r²SCAN gives niobium on the tantalum site (site 3 of 3) in O₆Ta₃W in #146 (on 1 of 12 sublattice sites) a lattice parameter along the a axis of 4.842 angstrom, a length of lattice vector c of 16.77 angstrom, an average distance from the dopant site to its 6 nearest neighbors of 2.185 angstrom and a change in cell volume per atom of 0.851 %.
r²SCAN gives zirconium on the mercury site in zinc blende mercury sulfide (with 25% zirconium) a lattice parameter along the a axis of 6.054 angstrom and an average distance from the dopant site to its 4 nearest neighbors of 2.440 angstrom.
r²SCAN gives Ca2Ga3Al in Cm a lattice parameter along the a axis of 10.56 angstrom, a length of lattice vector b of 4.522 angstrom, a length of lattice vector c of 7.383 angstrom, a volumetric mass density of 4.114 g cm⁻³, an average nearest-neighbor distance of 2.778 angstrom and a lattice parameter β (conventional cell) of 133.6 °.
r²SCAN predicts that indium on the germanium site (site 1 of 2) in Ge₂N₈Si₃Sn in #6 (on 1 of 4 sublattice sites) has a lattice parameter along the a axis of 7.968 angstrom, a length of lattice vector b of 3.070 angstrom, a length of lattice vector c of 8.001 angstrom, an average distance from the dopant site to its 4 nearest neighbors of 2.046 angstrom and a change in cell volume per atom of 3.213 %.
r²SCAN predicts that bismuth on the indium site (site 2 of 2) in ordered Sc₄.₅In₁.₅N in #164 (on 1 of 6 sublattice sites) has a lattice parameter along the a axis of 6.355 angstrom, a length of lattice vector c of 7.798 angstrom, an average distance from the dopant site to its 12 nearest neighbors of 3.196 angstrom and a change in cell volume per atom of 0.339 %.
HSE predicts that BeMgSe₂ in #8 has a lattice parameter along the a axis of 12.89 angstrom, a length of lattice vector b of 3.867 angstrom and a length of lattice vector c of 6.925 angstrom.
r2SCAN+D3(BJ) predicts that WMoS2Se2 in Pmc21 has a lattice parameter along the a axis of 3.234 angstrom, a length of lattice vector b of 5.593 angstrom, a length of lattice vector c of 12.84 angstrom, a volumetric mass density of 7.176 g cm⁻³, an average nearest-neighbor distance of 2.441 angstrom and an average interlayer spacing of 6.419 angstrom.
r²SCAN gives Bi substituting for Te in stannite Cu2ZnSiTe4 in I-42m (1 in 16) a lattice parameter along the a axis of 5.972 angstrom, a length of lattice vector c of 11.98 angstrom, an average distance from the dopant site to its 4 nearest neighbors of 2.646 angstrom and a change in cell volume per atom of 0.287 %.
r²SCAN predicts that Cd₅Hg₂Te₇ in #8 has a lattice parameter along the a axis of 8.040 angstrom, a length of lattice vector b of 4.642 angstrom and a length of lattice vector c of 26.63 angstrom.
r²SCAN gives tellurium on the sulfur site (site 2 of 2) in ordered SnS₁.₅Se₀.₅ in #5 (on 1 of 18 sublattice sites) a lattice parameter along the a axis of 11.73 angstrom, a length of lattice vector b of 5.945 angstrom, a length of lattice vector c of 6.072 angstrom, an average distance from the dopant site to its 2 nearest neighbors of 2.729 angstrom and a change in cell volume per atom of 1.950 %.
r²SCAN gives germanium on the gold site in AuNb₃ in #223 (on 1 of 8 sublattice sites) a lattice parameter along the a axis of 5.211 angstrom, an average distance from the dopant site to its 12 nearest neighbors of 2.849 angstrom and a change in cell volume per atom of -0.351 %.
When BaBi2O6 (P-31m) is measured, a = 5.576, c = 5.785 Å (powder, diffraction). r²SCAN gives BaBi₂O₆ in #162 a lattice parameter along the a axis of 5.619 angstrom, a length of lattice vector c of 5.770 angstrom, a volumetric mass density of 6.855 g cm⁻³, an average nearest-neighbor distance of 2.188 angstrom and an average distance from Ba to its 6 nearest neighbors of 2.727 angstrom.
r²SCAN predicts that C substituting for As (site 2 of 2) in In4P2AsSb in Cm (1 in 6) has a lattice parameter along the a axis of 7.395 angstrom, a length of lattice vector b of 4.272 angstrom, a length of lattice vector c of 28.43 angstrom, an average distance from the dopant site to its 4 nearest neighbors of 2.230 angstrom and a change in cell volume per atom of -2.522 %.
r²SCAN gives cobalt on the silicon site (site 3 of 5) in ordered Sn₀.₂Si₀.₈ in #119 (with 12.5% cobalt) a lattice parameter along the a axis of 3.955 angstrom, a length of lattice vector c of 27.97 angstrom, an average distance from the dopant site to its 4 nearest neighbors of 2.332 angstrom and a change in cell volume per atom of -3.648 %.
GGA-PBEsol gives cadmium on the aluminum site in ordered In₀.₅Al₀.₅Sb in #160 (biaxial ε∥ = -1% in (0001) ({111} in cubic indices), 25% Cd) a lattice parameter along the a axis of 4.440 angstrom, a length of lattice vector c of 22.39 angstrom, an average distance from the dopant site to its 4 nearest neighbors of 2.745 angstrom and a change in cell volume per atom of 1.330 %.
GGA-PBEsol predicts that Gd substituting for Nb in NbO in Pm-3m (1 in 12) has a lattice parameter along the a axis of 4.230 angstrom, an average distance from the dopant site to its 4 nearest neighbors of 2.224 angstrom and a change in cell volume per atom of 2.784 %.
HSE gives Cd₂Hg₂S₅Zn in #119 a lattice parameter along the a axis of 4.095 angstrom, a length of lattice vector c of 29.18 angstrom, a volumetric mass density of 5.780 g cm⁻³, an average nearest-neighbor distance of 2.497 angstrom and a shortest interatomic distance d_min of 2.388 angstrom.
r²SCAN gives vanadium on the molybdenum site in hexagonal molybdenum disilicide (on 1 of 9 sublattice sites) a lattice parameter along the a axis of 4.590 angstrom, a length of lattice vector c of 6.527 angstrom, an average distance from the dopant site to its 10 nearest neighbors of 2.580 angstrom and a change in cell volume per atom of -0.665 %.
r²SCAN predicts that phosphorus on the tellurium site (site 3 of 4) in Cd₃Hg₃S₂Te₄ in #6 (on 1 of 8 sublattice sites) has a lattice parameter along the a axis of 7.676 angstrom, a length of lattice vector b of 4.432 angstrom, a length of lattice vector c of 10.96 angstrom, an average distance from the dopant site to its 4 nearest neighbors of 2.497 angstrom and a change in cell volume per atom of -3.167 %.
HSE gives S₅SeZn₆ in #8 a lattice parameter along the a axis of 6.700 angstrom, a length of lattice vector b of 3.868 angstrom and a length of lattice vector c of 19.09 angstrom.
r²SCAN predicts that F₄IrO₂Rb₂ in #12 has a lattice parameter along the a axis of 10.21 angstrom, a length of lattice vector b of 6.038 angstrom, a length of lattice vector c of 4.786 angstrom, a volumetric mass density of 5.303 g cm⁻³, an average nearest-neighbor distance of 2.124 angstrom and a lattice parameter β (conventional cell) of 91.12 °.
r²SCAN gives phosphorus on the germanium site (site 1 of 3) in ordered Ge₀.₇₅Si₀.₂₅ in #11 (on 1 of 48 sublattice sites) a lattice parameter along the a axis of 6.503 angstrom, a length of lattice vector b of 3.970 angstrom, a length of lattice vector c of 6.815 angstrom, an average distance from the dopant site to its 4 nearest neighbors of 2.394 angstrom and a change in cell volume per atom of -0.191 %.
r²SCAN gives gold on the tin site in cadmium tin phosphide chalcopyrite (on 1 of 8 sublattice sites) a lattice parameter along the a axis of 5.922 angstrom, a length of lattice vector c of 11.50 angstrom, an average distance from the dopant site to its 4 nearest neighbors of 2.407 angstrom and a change in cell volume per atom of -1.272 %.
r²SCAN predicts that germanium on the carbon site (site 1 of 2) in AlC₃Ta₄ in #194 (with 16.7% germanium) has a lattice parameter along the a axis of 3.127 angstrom, a length of lattice vector c of 25.65 angstrom, an average distance from the dopant site to its 6 nearest neighbors of 2.809 angstrom and a change in cell volume per atom of 6.242 %.